* cubic magnesium orthosilicate (Fd$\bar{3}$m, #227): PET-MAD-S 1.6 (machine-learned potential) mean lattice thermal conductivity at 300 K 29.21 W/(m K), mean lattice thermal conductivity at 300 K with a single isotope of each element 30.08 W/(m K); vs expt.: Mg2SiO4 (forsterite, Pnma): thermal conductivity 3.3 W/(m K) (ceramic)
* monoclinic aluminium niobate: PET-OMat-S+D3(BJ) (machine-learned potential) mean lattice thermal conductivity at 300 K 14.32 W/(m K), mean lattice thermal conductivity at 300 K with a single isotope of each element 14.33 W/(m K); vs expt.: thermal conductivity 2 W/(m K) (polycrystal, 90.6% dense, 298 K, laser flash with DSC heat capacity)
* CdI2-type hafnium diselenide, external pressure of 1 GPa: PET-MAD-S 1.6+D3(BJ) (machine-learned potential) mean lattice thermal conductivity at 300 K 6.362 W/(m K), lattice thermal conductivity across the c axis at 300 K 8.263 W/(m K), lattice thermal conductivity along the c axis at 300 K 2.560 W/(m K), mean lattice thermal conductivity at 300 K with a single isotope of each element 6.422 W/(m K)
* tetragonal silicon carbide (P4$_{2}$/mnm, #136), uniaxial [100] strain of -3%: PET-MAD-S 1.6 (machine-learned potential) mean lattice thermal conductivity at 300 K 391.2 W/(m K), lattice thermal conductivity across the c axis at 300 K 334.9 W/(m K), lattice thermal conductivity along the c axis at 300 K 504.0 W/(m K), mean lattice thermal conductivity at 300 K with a single isotope of each element 426.9 W/(m K); vs expt.: SiC (6H, P63mc): thermal conductivity 4.9 W/(cm K), or 490 W/(m K) (single crystal, in the basal plane, 300 K, n-type, N impurity 1e17 per cm3, longitudinal heat flow); unstrained SiC (4H, P63mc): thermal conductivity 4.9 W/(cm K) (298 K, high purity), thermal conductivity 345 W/(m K) (single crystal, along c, 300 K, semi-insulating)